Computed values

L10 PtV, +3% (100) biaxial strain / MEAM (force field) / lowest optical phonon at the zone centre (negative if imaginary) 138.9 cm⁻¹
tetragonal Fe2MoNSc (space group P4/mmm) / SevenNet-l3i5 (machine-learned potential) (remark: not the ground state) / lowest optical phonon at the zone centre (negative if imaginary) -224.0 cm⁻¹
monoclinic HgN6 (space group C2), at the lattice parameters of ZnN6 / DFT (PBEsol) / lowest optical phonon at the zone centre (negative if imaginary) -36.13 cm⁻¹
Ga4PAsSb2 (space group I-4) / PET-MAD-S 1.6 (machine-learned potential) / lowest optical phonon at the zone centre (negative if imaginary) 72.70 cm⁻¹ / mean lattice thermal conductivity at 300 K 20.80 W/(m K) / lattice thermal conductivity across the c axis at 300 K 21.71 W/(m K) / lattice thermal conductivity along the c axis at 300 K 18.97 W/(m K) / mean lattice thermal conductivity at 300 K with a single isotope of each element 21.30 W/(m K)
Pd2AuSn2 (space group P-3m1) / BEEF-vdW / lowest optical phonon at the zone centre (negative if imaginary) 58.54 cm⁻¹
monoclinic Au2BaS2Se2Sn (space group C2) / r2SCAN meta-GGA / lowest optical phonon at the zone centre (negative if imaginary) 34.41 cm⁻¹
monoclinic In2Ir (space group C2/m), +4.5% (001) biaxial strain / DFT (PBEsol) / lowest optical phonon at the zone centre (negative if imaginary) 85.91 cm⁻¹
tetragonal AcCsF4 (space group P4/mmm), uniaxial strain ∥ [001]: +1% / DFT (PBEsol) / lowest optical phonon at the zone centre (negative if imaginary) 61.00 cm⁻¹ / mean electronic relative permittivity 2.393 / long-wavelength refractive index (mean over directions) 1.547 / birefringence (extraordinary less ordinary index) -0.009
tetragonal InSc2Zr (space group P4/mmm), +2% (001) biaxial strain / DFT (PBEsol) / lowest optical phonon at the zone centre (negative if imaginary) 109.5 cm⁻¹
perovskite LaO3Sc, uniaxial strain ∥ [010]: +1.2% / r2SCAN meta-GGA / lowest optical phonon at the zone centre (negative if imaginary) 91.65 cm⁻¹ / mean electronic relative permittivity 4.625 / long-wavelength refractive index (mean over directions) 2.151; vs measured: LaO3Sc (Pnma): refractive index = 2.11 (film, ellipsometry at 400 nm)
YRhC2 (space group Amm2) / DFT (PBEsol) / lowest optical phonon at the zone centre (negative if imaginary) 159.7 cm⁻¹
trigonal Ge2P2Te5 (space group P-3m1), at the lattice parameters of Ge2As2Te5 / DFT-LDA / lowest optical phonon at the zone centre (negative if imaginary) -89.22 cm⁻¹